First-principles data

## BaLaFeTaO6 (#82)
PBEsol results
volume per atom: 12.9 A^3/atom

## Na6CdS4 (P63mc)
r2SCAN results
volume per atom: 22.7 A^3/atom

## UCoGa5 (#123)
HSE06 results
volume per atom: 16.6 A^3/atom
measured: volume = 17.24 Å³/atom (diffraction)

## NpAl3 (Pm-3m), +3% uniaxial strain along [110]
HSE06 results
remark: not the ground state
volume per atom: 20.0 A^3/atom